| Compound | Space group | System | Functional | Mean atomic volume [Å^3/atom] | measured |
|---|---|---|---|---|---|
| HfMoN₂ | P6̄m2, no. 187 | - | DFT (PBEsol) | 12.4 | - |
| In₃PAsN | Pm, no. 6 | - | DFT (PBE) | 23.5 | - |
| Sn₅SSe₄ | Immm, no. 71 | - | DFT (PBEsol) | 25.8 | - |
| σ-Ta₂Al | - | at 2.5 gigapascals | PET-OMAD-S (machine-learned potential) | 16.5 | - |
| SnSiO₄ | Cmmm, no. 65 | +2% biaxial strain parallel to (001) | PBE+D3 | 10.5 | - |
| ZrSi₄C₅ | I4̄, no. 82 | - | DFT (PBEsol) | 11.4 | - |
| GaAlP₂ | P3m1, no. 156 | - | PBEsol+D3(BJ) | 20.1 | - |
| CdZnTe₂ | Cm, no. 8 | +3% biaxial strain parallel to (001) | DFT (PBEsol) | 31.8 | - |
| Ca₂ZrTiO₆ | I4/m, no. 87 | - | BLYP | 12.7 | - |
| rock-salt YS | Fm-3m | - | PET-OMAD-S (machine-learned potential) | 20.3 | volume = 20.65 Å³/atom (diffraction) |
| In₄GaP₅ | Imm2, no. 44 | - | MACE-MPA-0 (machine-learned potential) | 25.5 | - |
| BaSrZrTiO6 | Pmmm | at 4 GPa | DFT (PBE) | 13.4 | - |
| PtCu6 | R-3m | - | GFN1-xTB (tight binding) | 14.5 | - |
| GeSi₅ | P2/m, no. 10 | - | Tersoff (force field) | 20.4 | - |
| WC-type tantalum monocarbide | - | - | DFT (PBE) | 11.6 | TaC (Fm-3m): volume = 11.04 Å³/atom (diffraction) |
| CsRbFe4As4 | Cmmm | - | SevenNet-l3i5 (machine-learned potential) | 21.4 | - |
| TiNbGe₂ | Cmmm, no. 65 | at 5 gigapascals | DFT (PBE) | 16.0 | - |
| TaNbO₅ | Pm, no. 6 | -1.6% biaxial strain parallel to (001) | DFT (PBEsol) | 13.5 | - |
| Sc2Ni2Sn | P4/mbm | +0.75% uniaxial strain along [001] | DFT (PBE) | 17.3 | unstrained Sc2Ni2Sn (P4/mbm): volume = 17.00 Å³/atom (diffraction) |
| Y₂CoAl₈ | P4/mmm, no. 123 | at 5 gigapascals | rSCAN | 16.9 | - |
| face-centered cubic titanium | - | - | GFN1-xTB (tight binding) | 18.4 | Ti (P63/mmc): volume = 17.66 Å³/atom (diffraction) |
| Rb₂PbO₃ | Cmc2₁, no. 36 | - | DFT (PBE) | 21.4 | volume = 20.34 Å³/atom (diffraction) |
| In₄PSb₃ | Pmm2, no. 25 | +3.6% strain applied along the [001] axis | DFT (PBEsol) | 32.5 | - |
| CsPbBr2I | Pmmm | - | DFT (PBE) | 46.2 | - |
| orthorhombic calcium titanium oxide | Pnma, no. 62 | +1% biaxial strain parallel to (001) | rigid-ion Morse (force field) | 11.4 | unstrained CaTiO3 (Pnma): volume = 11.18 Å³/atom (diffraction) |
| Hf₆CN₅ | C2/m, no. 12 | -0.8% strain applied along the [100] axis | DFT (PBE) | 11.8 | - |
| W2Ni | Fm-3m | - | PET-OMat-S (machine-learned potential) | 16.0 | - |
| Sn2GeC | P-4m2 | -1% biaxial strain in the (001) plane | DFT (PBE) | 22.3 | - |
| WMo₃N₄ | P3̄m1, no. 164 | - | DFT-LDA | 9.7 | - |
| Ba₂SnTiO₆ | P4/mmm, no. 123 | +1.5% biaxial strain parallel to (110) | rigid-ion Morse (force field) | 13.6 | - |
| Co₅Cu | P6̄2m, no. 189 | +3.6% strain applied along the [11̄00] axis | MEAM (force field) | 11.5 | - |
| Lu₂ScAlO₆ | I4/m, no. 87 | at 8 gigapascals | DFT (PBEsol) | 10.4 | - |